compound  space group  case  experiment  method  remark  result
Sr(NO3)2  Pa-3  -  formation enthalpy -978.6 kJ/mol (298.15 K, National Bureau of Standards Technical Note 270 selected value)  optB88-vdW  -  ΔHf -1.24 eV/atom
tetragonal Fe2B  I4/mcm  on the r2SCAN structure  -  RPA  -  energy of cohesion 4.92 eV/atom
cristobalite-type BPO4  No. 82  -  refractive index 1.597 (high-cristobalite type, at 589 nm, mean index), size of the birefringence 0.0052 (at 1014 nm)  BLYP  of the electrons alone, at long wavelengths  refractive index 1.60; birefringence Δn 0.00448
alpha-VIr  Cmmm  -  -  HSE06+D3  -  magnetization M 0.00 μ_B/atom